Calculated properties

Compound	Space group	System	Functional	Calculated band gap [eV]	measured
wurtzite GaP	P63mc	at 2 GPa	DFT-LDA	1.33	GaP (P63mc): band gap 2.19 eV (nanostructure, film, 10 K, photoluminescence excitation)
rhombohedral ZnSc₂SnO₆	R3, no. 146	-	HSE	4.77	-